DFT results

PbZnSe2 [R-3m] / r²SCAN / calculated band-gap energy 0.00 eV
rhombohedral InAlO3 [R3c], +1% biaxial strain in the (10-10) plane / r²SCAN / calculated band-gap energy 2.82 eV
trigonal InGa3Se4 [P3m1], -1.5% uniaxial strain along [11-20] / PBE0@PBE / calculated band-gap energy 2.05 eV
tetragonal Sr2HfSnO6 [P4/mbm] / PBEsol / calculated band-gap energy 2.97 eV
monoclinic GaAlO3 [Cm], +4.5% uniaxial strain along [100], other dimensions held / PBE0@PBE / calculated band-gap energy 5.15 eV [expt.: GaAlO3 (alloy, R-3c): band gap 6.45 eV (film, XPS energy-loss onset)]
monoclinic Zr4SSeTe6 [Pm] / HSEsol / calculated band-gap energy 0.00 eV
trigonal TiReS3Se [P3m1] / LDA / calculated band-gap energy 0.00 eV
orthorhombic SnGe2O6 [C222] / LDA / calculated band-gap energy 2.62 eV
InGaS2 [P-6m2] / GW (G0W0 from PBE) / calculated band-gap energy 1.88 eV
rhombohedral LiAsO3 (lithium metaarsenate) [R-3c] / PBEsol (remark: doubtful) / calculated band-gap energy 2.38 eV
monoclinic In2Al2As2SbP [Pm] / GW (G0W0 from PBEsol) / calculated band-gap energy 0.80 eV
trigonal Sn3SiSe8 [P-3m1] / HSE06@PBE (remark: doubtful: the step to a band edge, which was taken from another method's bands, may not hold here) / calculated band-gap energy 0.84 eV